Simulation summary

r²SCAN+U predicts that Ni2InAlO5 (P-6m2, no. 187) has a maximum on-site magnetic moment of 1.64 μ_B, a magnetization of 0.00 T and a min(E_non-FM) − EFM of -5 meV per magnetic atom.
r2SCAN meta-GGA predicts that BaLa4Si3O13 (P63, no. 173) has a volumetric mass density of 5.38 g/cm3, a ΔE vs. competing phases of -23 meV per atom and an E_coh per atom of 6.81 eV atom⁻¹.
r2SCAN meta-GGA predicts that Sc3Ga2 (Immm, no. 71) has a V/N of 21 Å^3/atom. When Sc3Ga2 (I4/mcm) is measured, the volume is 20.35 Å³/atom (diffraction).
r2SCAN meta-GGA predicts that Mn2TaV3Sb2Te4 (P-3m1) has a self-consistent r2SCAN anisotropy field of -19.3 T, a magnetic hardness parameter κ (self-consistent r2SCAN) of 0.00, a theoretical maximum BH product from self-consistent r2SCAN calculations of 0 kJ/m³ and a r2SCAN saturation magnetization μ_0M_s of 0.25 T.
r²SCAN+rVV10 gives BiIn3Te6 (R-3m, no. 166) a volumetric mass density of 6.88 g/cm3, a ΔE vs. competing phases of 39 meV per atom, an E_coh per atom of 2.89 eV atom⁻¹ and a total DOS at the Fermi energy of 0.20 per eV per atom.
derived from DFT (r²SCAN) gives ZnGe2(NH3)2(CH3)2S4 (I212121, no. 24) (start: r²SCAN) a band gap of the r2SCAN starting point for G0W0 of 3.41 eV.
r²SCAN+U predicts that Cs4AgCu4ZnHf2F24 (C2/m) has a spin-spiral energy gain over the lowest collinear state of 0.5 meV per magnetic atom.
r2SCAN meta-GGA gives GdVO4 (I41/amd) a volumetric mass density of 5.48 g/cm3, a ΔE vs. competing phases of -211 meV per atom and an E_coh per atom of 6.59 eV atom⁻¹. In the lab, it shows a density of 5.47 g/cm³ (single crystal).
PBEsol+DMFT at 600 K, paramagnetic gives MgV8O20 (Pm, no. 6) (remark: probably too wide) a DMFT spectral gap in the paramagnetic state of 0.4 eV.
r2SCAN meta-GGA predicts that In2Ga3N5 (P21, no. 4) has a calculated smallest direct gap of 1.21 eV. Experiment gives In2Ga3N5 (alloy, P63mc) a band gap of 2.05 eV (film, optical transmission).
r²SCAN+U predicts that BaCu2O3 (Pnma, no. 62) (remark: with a gain too small to trust) has a twist rate of the spin spiral of 287 ° per nm, a real-space periodicity of the spiral magnetic order of 13 angstrom and a deviation from collinearity of the nearest mutually rotated spins in the spin spiral of 82 deg.
r²SCAN+rVV10 predicts that Bi2CdS4 (C2/m, no. 12) has a volumetric mass density of 6.40 g/cm3, a ΔE vs. competing phases of -1 meV per atom and an E_coh per atom of 3.21 eV atom⁻¹.
r²SCAN+rVV10 gives SrC3 (Immm, no. 71) a ΔHf of 0.1 eV atom⁻¹.
r2SCAN meta-GGA gives V3Co2NiSi3 (Amm2, no. 38) a compression modulus of 192 GPa.
r²SCAN+U gives Cu2PdO3 (C2/c) a magnetization M of 0.0 μB/atom.
DFT (PBEsol) gives the Co2Ni6Cu2H5 (0001) surface (P-3m1, no. 164) a surface formation energy of 1.4 J/m².